TlC4N4H2 (C2/c): calculated and measured properties

Volume. Calculations give 11.98 Å³/atom with r2SCAN+rVV10 and 12.76 Å³/atom with r²SCAN. Measurements give 12.35 Å³/atom (100 K, diffraction).